DFT results

TPSS gives neutral Se on the S site (site 2 of 4) in rhombohedral Be2Zn3S4Se (#160) (supercell size: 40 atoms, reference: pure elements) (remark: doubtful: it includes the strain energy of another functional's geometry) a ΔE_f of 0.56 eV. PET-MAD-S 1.6 (machine-learned potential) predicts that tetragonal InGa2Sb3 (#119) has a lowest zone-center optical phonon frequency (negative if imaginary) of 48.34 cm-1. vdW-DF-cx predicts that the (001) surface of orthorhombic TaNb2C3 (#71) (t_film = 4.8 Å) has an electron work function of 4.14 eV. SevenNet-l3i5 (machine-learned potential) gives rock-salt NaBr (Fm-3m) an isotropic aggregate V_P of 3.253 km/s, a transverse elastic wave velocity in the polycrystal of 1.813 km/s and a Debye temperature from elastic constants of 199.0 K. Experimentally, NaBr (Fm-3m) has a longitudinal speed of sound of 3.33 km/s (NaCl structure, polycrystal, derived from elastic constants and density, VRH average), a transverse speed of sound of 1.912 km/s (NaCl structure, polycrystal, derived from elastic constants and density, VRH average) and a Debye temperature of 224.6 K (from elastic constants, ultrasonic elastic constants at low temperature). PBEsol gives tetragonal CaFe2PAs (#107) a lattice parameter a of 3.856 Å, a c of 9.977 Å, a calculated density of 5.770 g/cm3, a ⟨d_NN⟩ of 2.370 Å and a smallest interatomic separation of 2.173 Å. PBE gives the (001) surface of orthorhombic K2SnTe3 (#64) (t_film = 8.8 Å) a calculated energy band gap of 1.39 eV. PBE gives Mg substituting for Cd (site 2 of 2) in Cd2InVAs4 (I-4) (1 in 8) a lattice parameter a of 6.090 Å, a c of 11.71 Å, a doped-site bond distance d_avg, averaged over the 4 nearest neighbours of 2.643 Å and a per-atom volume change ΔV/V_0 of -0.369 %. rev-vdW-DF2 predicts that neutral Mg on the La site (10-fold site) in hexagonal La4MgOS6 (#186) (supercell size: 24 atoms, reference: pure elements) (remark: doubtful: it includes the strain energy of another functional's geometry) has a ΔE_f of 4.34 eV.